Simulation summary

AuNRuSr2 in P4/mmm, #123 was studied in r2SCAN meta-GGA, where its elastic constant C11 equals 117 GPa, its elastic constant C12 equals 27.0 GPa, its elastic constant C13 equals 32.6 GPa, its elastic constant C33 equals 342 GPa, its elastic constant C44 equals 23.5 GPa and its elastic constant C66 equals 25.0 GPa.
Within r2SCAN meta-GGA, AuSb in Cm, #8 is found to have an intraband plasma frequency of 6.40 eV, a root-mean-square Fermi velocity of 10.3 ×10⁵ m/s, a ρλ of 12.9 ×10⁻¹⁶ Ω m², an ωp,min of 5.45 eV, a highest plasma frequency ωp in any direction of 7.34 eV and a resistivity–mean free path product along the best axis of 10.2 ×10⁻¹⁶ Ω m².
BaHfO7Si2 in C2, #5 was studied in r2SCAN meta-GGA, where its electron DOS effective mass equals 2.5 m_e, its NC (300 K) equals 1e+20 per cm³, its energy separation to the next conduction band equals 0.18 eV, its effective mass of holes equals 3.1 m_e, its hole density-of-states effective mass equals 6.8 m_e and its valence band effective density of states Nv at 300 K equals 4.4e+20 per cm³.
Within r2SCAN meta-GGA, CaAg10Al2 in Fmmm is found to have a ρ × λ (worst axis) of 16.6 ×10⁻¹⁶ Ω m².
Within r2SCAN meta-GGA, Co16Si7Ta6 G phase is found to have an intraband plasma frequency of 1.35 eV, a root-mean-square Fermi velocity of 1.00 ×10⁵ m/s and a ρλ of 31.2 ×10⁻¹⁶ Ω m².
Within r2SCAN meta-GGA, CeHSiZn in P3m1, #156 is found to have a formation energy per atom of -0.65 eV atom⁻¹.
Within r2SCAN meta-GGA, YSc3Cu8 in P3m1 is found to have a dNN(Cu–Cu) of 2.49 Å, a dNN(Sc–Cu) of 2.80 Å and a dNN(Y–Cu) of 2.97 Å.
Within HSE06 hybrid DFT, elemental nitrogen in R-3c, #167 is found to have a computed minimum direct energy gap of 9.68 eV and a computed electronic band gap Eg with SOC included of 9.63 eV. Measurements on N2 (Pa-3) find an optical gap of 8.5 eV (film, 6 K, VUV absorption).
Within r2SCAN meta-GGA, Cu2Ge2La3Rh2Si2 in Immm, #71 is found to have an average interband contribution to Im(ε) in the 800–2500 nm range of 27.
Within HSE06 hybrid DFT, F5GaMg in P212121, #19 is found to have a computed minimum direct energy gap of 8.12 eV and a computed electronic band gap Eg with SOC included of 8.12 eV.
Within r2SCAN meta-GGA, SrNi2Cu3 in P6/mmm is found to have a computed electronic band gap of 0.00 eV.
Sr2Ga2Ge in C2/m was studied in r2SCAN meta-GGA, where its Ge 4p orbital occupancy per atom equals 3.4 and its barycentre of the filled part of the Ge 4p band referenced to the Fermi energy equals -2.76 eV.